EAM (force field) run on Zr6Au2Cu (space group C2/m), +2.4% shear strain between [010] and [100] (remark: doubtful: it relaxed to a cell whose proportions differ from the given one's by over 8%) finished: E(ε) − E(0) = 0.369 meV atom⁻¹, shearing stress = 0.232 GPa
r2SCAN+D3(BJ) run on MoO2 (space group Fm-3m) finished: V/N = 9.9 Å³ per atom [expt.: MoO2 (P21/c): volume 10.83 Å³/atom (diffraction)]